At the AMSET without the carriers' screening of phonons (r²SCAN's bands fitted to HSE06's, with spin-orbit coupling) level, LaCuZnP2 in P3m1 (temperature: 900, bands: hse06, carriers: electrons, doping: 19) shows a Seebeck coefficient calculated with AMSET at 900 K and an electron concentration of 10¹⁹ cm⁻³ of -294 μV K⁻¹, a peak n-type thermoelectric power factor S²σ at 900 K from AMSET of 36.8 μW/(cm K²), a maximum n-type power factor along the best axis at 900 K (AMSET) of 45.8 μW/(cm K²), an n-type power factor anisotropy at 900 K (AMSET, best-axis peak over worst-axis value at the same doping) of 3.4 and a zT_max (n-type, 900 K, assumed κ$_{lat}$) of 1.38.

According to DFT-r2SCAN, pyrite platinum diphosphide has an enthalpy of formation of -0.79 eV per atom.

At the DFT-r2SCAN level, La$_3$Ga$_3$Cr$_2$O$_{12}$ in Ia-3d shows a maximum local magnetic moment of 2.45 μB, a spontaneous magnetization of 0.00 T and an energy of the lowest non-ferromagnetic order relative to the ferromagnetic state of -1 meV per magnetic atom.

According to derived from AMSET without the carriers' screening of phonons (r²SCAN's bands fitted to HSE06's, with spin-orbit coupling), and from the phonons' Boltzmann equation (r²SCAN), magnesium boron nitride in P4/mmm has an n-type zT_max at 900 K with κ$_{lat}$ extrapolated from 300 K of 0.050.

At the DFT-r2SCAN level, LiAlSi in F-43m shows a ρ of 1.99 g/cc, an energy relative to the most stable decomposition products of -102 meV per atom and a cohesion energy of 3.54 eV per atom.

At the DFT-r2SCAN level, WMoAl$_2$B$_2$ in Amm2 shows a modulus of elasticity in shear of 158 GPa and a Young's modulus of 387 GPa.

At the DFT-r2SCAN level, InSn$_2$SbO$_8$ in C2/c shows a dn_avg/dP of -5.05 10⁻³ per GPa, a largest stress-optical coefficient of 5.65 per TPa, a largest longitudinal-mode acousto-optic figure of merit of 4.70 10⁻¹⁵ s³/kg and a Brillouin figure (n⁷p²/ρv)_max of 152.8 10⁻⁹ m² s/kg.

According to r²SCAN, with independent particles, RuAl$_3$ in Pm-3m has an Im(ñ) of the film at 193 nm of 2.57, a film refractive index at 193 nm of 2.16 and a film thickness required to reach an optical density of 3 at 193 nm of 40 nm.

At the DFT-r2SCAN level, SmBi in Fm-3m shows a bulk modulus B of 57 GPa. Experiment gives SmBi (Fm-3m) a bulk modulus of 68 GPa (synchrotron powder XRD under pressure at room temperature).

According to r²SCAN+rVV10, the (001) face of KAuH$_3$ in P4/mbm has an E$_{surf}$ of 0.43 J m⁻².

According to DFT-HSE06, GdAu3O6 in R-3 has a calculated minimum direct band gap of 2.94 eV and a calculated SOC-corrected band gap of 2.80 eV.

At the r²SCAN+D4 level, Ge$_6$S$_7$ in Cmcm shows an enthalpy of formation of -0.29 eV per atom.

At the DFT-HSE06 level, CuGe$_2$O$_5$ in Pnma shows an enthalpy of formation of -1.43 eV per atom.

According to phonons at Γ and the response to a field (r²SCAN), Tl$_3$Sc$_3$Te$_2$Se$_4$ in C2/m (temperature: 900, bands: hse06, carriers: electrons, doping: 19) has a static permittivity entered in the AMSET transport calculation of 30.8 and an effective POP energy of 16 meV.

According to DFT-r2SCAN, the (110) surface of Ir2Al3 in I4/mmm has a work function φ of 4.85 eV.

At the DFT-r2SCAN level, the (11-20) surface of Ta4WGa3C in P6322 shows an E$_{surf}$ of 2.38 J m⁻².

According to Boltzmann equation in r²SCAN+rVV10, Cs$_2$MgGeTe$_4$ in Fddd has a relative coherence contribution to the lattice thermal conductivity at 300 K (BTE, r2SCAN) of 19.51 %, a lattice thermal conductivity anisotropy ratio κ$_{max}$/κ$_{min}$ at 300 K (BTE, r2SCAN) of 2.13, a worst-direction phonon thermal conductivity k$_{ph}$ at 300 K (Boltzmann transport, r2SCAN) of 0.30 W/m·K, a mean ratio of phonon line width to phonon frequency at 300 K (DFT-BTE, r2SCAN) of 3.58 % and an average κ$_{lat}$ (r2SCAN+vdW, 300 K) of 0.43 W/m·K.

At the r²SCAN+rVV10, quasi-harmonic to first order level, Fe3RuS8 in P2/m shows a mean linear thermal expansion coefficient at 300 K from r2SCAN of 7.4 ×10⁻⁶ K⁻¹, a r²SCAN mean coefficient of linear thermal expansion (CLTE) between 300 and 1000 K of 8.5 ×10⁻⁶ K⁻¹, a Grüneisen γ (300 K, r²SCAN) of 1.45 and a thermal pressure coefficient αK_T at 300 K calculated with r²SCAN of 3.53 MPa/K.

According to r²SCAN+U, AlO<sub>3</sub>Ti in C2, No. 5 has a calculated minimum direct band gap of 1.55 eV.

At the DFT-r2SCAN level, BSb in F-43m (temperature: 300, carriers: electrons, doping: 19) shows a longitudinal modulus C$_L$ as entered in AMSET of 227 GPa.

At the G0W0 with spin-orbit coupling level, KInP in C2/m shows a calculated electronic band gap of 1.35 eV.

At the DFT-r2SCAN level, Ca$_5$Bi$_3$Ti$_3$Ta$_5$O$_{28}$ in P1 shows a bulk modulus B of 148 GPa.

According to DFT-r2SCAN, Ti2NbB6 in R-3m has a ρ of 5.34 g/cc, an energy relative to the most stable decomposition products of -7 meV per atom, a cohesion energy of 6.88 eV per atom and a total DOS at the Fermi energy of 0.23 per eV per atom.

According to Boltzmann equation in PET-OMat, on a structure that the potential relaxed and DFT didn't, CsFe$_{11}$O$_{17}$ in P6$_3$/mmc (temperature: 300) has a coherence fraction κ$_C$/κ$_L$ at 300 K (MLIP, BTE) of 14.15 %, a fraction of the scattering of heat-carrying phonons arising from four-phonon (4ph) processes at 300 K in a Boltzmann transport calculation with a machine learning interatomic potential (MLIP) of 6.3 %, a thermal-conductivity-weighted median phonon mean free path at 300 K from the BTE with a machine-learning interatomic potential of 19.1 nm, a 300 K lattice thermal conductivity (LTC) along a from the Peierls–Boltzmann equation using a machine-learned potential of 3.20 W/m·K, a κ$_{ph}$,b (300 K, MLIP + BTE) of 3.20 W/m·K and a lattice thermal conductivity along the c axis at 300 K (BTE, MLIP) of 2.85 W/m·K.